Computed values

MoTa4Si3 (space group I4/mcm, tetragonal) by SevenNet-l3i5 (machine-learned potential) (remark: without LO-TO splitting) => highest zone-center phonon 420 cm⁻¹
InAuGeSe4 (space group I-4, tetragonal) by PET-OMat-S (machine-learned potential) => elastic constant C44 22.07 GPa, Poisson's ratio (Hill average) 0.231, longitudinal speed of sound in a polycrystal 2.973 km/s, transverse speed of sound in a polycrystal 1.758 km/s, elastic Debye temperature 192.7 K
Sb2AsS2 (space group C2/m), +4.5% biaxial strain in the (100) plane by MN12-SX => computed smallest direct gap 0.983 eV
3R-silver aluminate, +1.5% uniaxial strain along [11-20], other dimensions held by DFT-r2SCAN => computed band gap 1.84 eV; vs measured: unstrained AgAlO2 (R-3m): optical gap = 3.6 eV (powder, diffuse reflectance)
TiAuAg (space group I4mm) by DFT-PBEsol => lowest optical phonon at the zone centre (negative if imaginary) 137.7 cm⁻¹
Al3Pd2Hf3 (space group P-62m, hexagonal), -1% uniaxial strain along [1-100] by r2SCAN-L => density of states within about 0.2 eV of the Fermi level 0.562 states/eV per atom, energy relative to the unstrained cell 0.403 meV/atom, uniaxial stress, positive in tension -0.822 GPa
CrPt3 (space group P63/mmc), spins parallel by DFT (LDA) => computed band gap 0.00 eV
RhVTi (space group P2/c, monoclinic), +3% biaxial strain in the (001) plane, other dimensions held by DFT-HSE06 => computed band gap 0.00 eV
Sn3Fe2V (space group Cmmm, orthorhombic) by DFT-PBEsol => density of states within about 0.2 eV of the Fermi level 0.862 states/eV per atom, spin polarisation near the Fermi level 30.77 %, largest spin moment on one atom 1.825 μB
SnPb2SrTe4 (space group P4/mmm, tetragonal), +2.25% shear strain between [110] and [001] by PET-OMat-S (machine-learned potential) => energy relative to the unstrained cell 0.562 meV/atom, shear stress 0.227 GPa
SnMg2SiN4 (space group I-4, tetragonal), -1.5% biaxial strain in the (001) plane by DFT-HSE06 => computed band gap 3.53 eV
VTiGe2 (space group Pmm2, orthorhombic) by DFT-PBEsol => transverse speed of sound in a polycrystal 3.081 km/s, elastic Debye temperature 417.6 K
MoTlOCl4 (space group C2), +1% uniaxial strain along [001] by r2SCAN50 => computed band gap 4.53 eV
WTa7 (space group Cmmm, orthorhombic), -1% uniaxial strain along [100] by DFT-r2SCAN => longest distance from W to its first shell of neighbours 2.804 Å, mean transverse strain 0.384 %
Li5PO5 (space group C2/m, monoclinic) by MACE-MPA-0 (machine-learned potential) => bulk modulus 98 GPa
AgCNS (space group C2/c, monoclinic), +6.75% shear strain between [100] and [010] by DFT-r2SCAN => hole mass (harmonic mean over directions) 1.400 m_e, energy relative to the unstrained cell 3.807 meV/atom, shear stress 1.002 GPa
NiPd5Ge4 (space group Pm, monoclinic), +0.75% uniaxial strain along [100] by DFT-PBEsol => density of states within about 0.2 eV of the Fermi level 0.215 states/eV per atom, energy relative to the unstrained cell 0.159 meV/atom, uniaxial stress, positive in tension 0.588 GPa
Zr6AuBi2 (space group P-62m) by DFT-HSE06 => computed band gap 0.00 eV
Nb8CuNi3 (space group C2/m) by HISS+SOC => density of states within about 0.4 eV of the Fermi level 0.561 states/eV per atom
Ba2MoAgO6 (space group C2/m) by MACE-MPA-0 (machine-learned potential) (remark: without LO-TO splitting) => highest zone-center phonon 697 cm⁻¹
SnNiCu2 (space group P4/mmm, tetragonal) by optB88-vdW (remark: without LO-TO splitting) => highest zone-center phonon 220 cm⁻¹
Cr4N3 (space group I4/mmm, tetragonal) by PBEsol+SOC (remark: doubtful) => density of states within about 0.2 eV of the Fermi level 0.856 states/eV per atom, largest spin moment on one atom 2.325 μB, largest orbital moment on one atom, in size 0.036 μB
tetragonal strontium hafnate (space group I4/mcm, tetragonal) by mBJ => computed smallest direct gap 5.643 eV; vs measured: SrHfO3 (Pnma): band gap = 6.1 eV (film, spectroscopic ellipsometry)
TiSn4S10 (space group P-3m1) by DFT (LDA) => computed band gap 0.37 eV
Pb3Mg2S3Se2 (space group Imm2, orthorhombic), +1% biaxial strain in the (001) plane by DFT-PBEsol => computed band gap 0.71 eV
Cd2GeO4 (cadmium orthogermanate) (space group Pbam, orthorhombic) by SevenNet-l3i5 (machine-learned potential) => formation energy -1.30 eV per atom
Cs2PbZn2S4 (space group C2/m), -0.8% biaxial strain in the (001) plane by DFT-r2SCAN => computed band gap 1.94 eV
MgIn2SnAs4 (space group Aem2) by PET-MAD-S 1.6 (machine-learned potential) => shear modulus (Hill average) 23.00 GPa, Young's modulus (Hill average) 60.19 GPa, highest zone-centre vibration of the computed cell 310.7 cm⁻¹, energy relative to the I-42m order 5.698 meV/atom, Poisson's ratio (Hill average) 0.308, longitudinal speed of sound in a polycrystal 4.090 km/s
CsYO2 (space group P63/mmc), at 10 GPa by DFT-r2SCAN => elastic constant C33 210.1 GPa, elastic constant C44 38.51 GPa, Poisson's ratio (Hill average) 0.306, longitudinal speed of sound in a polycrystal 5.772 km/s, transverse speed of sound in a polycrystal 3.051 km/s, elastic Debye temperature 396.0 K
BaCu2GeS4 (space group I-42m) by DFT-r2SCAN => volume 21.4 Å³ per atom; vs measured: BaCu2GeS4 (P31): volume = 21.65 Å³/atom (diffraction)
RbCs3Se2 (space group I-42d, tetragonal) by SevenNet-0+D3(BJ) (machine-learned potential) => bulk modulus 14 GPa
In8Sb2AsP3 (space group Pm, monoclinic) by DFT-PBEsol => computed band gap 0.00 eV